- F6FeMo (P2/c, no. 13): r²SCAN+U calculated lowest direct bandgap 1.84 eV
- Ba6Hf4IrO36Ta7Tl6 (P-3m1, no. 164): HSE06 calculated lowest direct bandgap 2.97 eV
- ZnZrO3 (zinc zirconate) (R3m, no. 160): r2SCAN calculated lowest direct bandgap 3.99 eV
- Na2AgLuBr6 (P-31c), no spin: r²SCAN+rVV10 calculated lowest direct bandgap 3.58 eV
- GeIn2O6Sr (P-1, no. 2): r2SCAN calculated lowest direct bandgap 2.61 eV
- chalcopyrite magnesium silicon arsenide: HSE06 calculated lowest direct bandgap 1.81 eV [observed: band gap = 1.83 eV]
- ilmenite-type MgGeO3 (R-3): HSE06 calculated lowest direct bandgap 6.08 eV [observed: MgGeO3 (Pbca): optical gap = 5.68 eV (polycrystal, 295 K, diffuse reflectance)]
- ordered MgAl2Se3.5S0.5 (R3m, no. 160): HSE06 calculated lowest direct bandgap 2.11 eV, calculated electronic band gap Eg with SOC included 1.97 eV
- BBe4N8PSi2 (P1, no. 1): r2SCAN calculated lowest direct bandgap 5.78 eV
- GaLi5S4 (P-42m, no. 111): r²SCANh calculated lowest direct bandgap 3.50 eV, calculated electronic band gap Eg with SOC included 3.34 eV, D_calc 2.26 g/cc, energy relative to competing phases 102 meV atom⁻¹
- LaYSiS5 (P212121): r²SCAN+rVV10 calculated lowest direct bandgap 2.47 eV
- O6Sc3W (Ibca, no. 73): r²SCAN+U calculated lowest direct bandgap 2.46 eV